Computed values

Calculations on AsSe2 [C2/m, no. 12] with HSE06 yield a computed band gap Eg of 0.96 eV.

Calculations on Sc2O2S [P63/mmc] with HSE06 yield a computed minimum vertical gap between the valence and conduction bands of 3.77 eV.

Calculations on a neutral vacancy on the Si sublattice (VSi) in SiPN3 [Cc, no. 9] with r2SCAN+rVV10 yield a change in total cell magnetization due to one vacancy of 0.00 μ_B.

With r2SCAN, we obtain for CuCoMnGe2 [Pmma, no. 51] a formation energy of the most stable exchange antisite pair of 0.37 eV.

As measured, SnBi2Te4 (R-3m) has a formation enthalpy of -170.5 kJ/mol, or -0.2524 eV/atom (298 K, EMF). With rev-vdW-DF2, we obtain for SnBi2Te4 [R-3m, no. 166] a heat of formation of -0.25 eV/atom.

With r2SCAN, we obtain for Pt2MnCa2 (001) [Immm, no. 71] a specific surface energy of 0.89 J/m2.

Measurements on SrBi2Nb2O9 (Cmc21) find a band gap of 3.43 eV (powder, UV-visible absorption edge). With HSE06, we obtain for SrBi2Nb2O9 [Cmc21] a computed band gap Eg of 3.77 eV.

With r2SCAN+rVV10, we obtain for Al4RuLaGe2 [P4/mmm, no. 123] a V/N of 18.7 A^3/atom.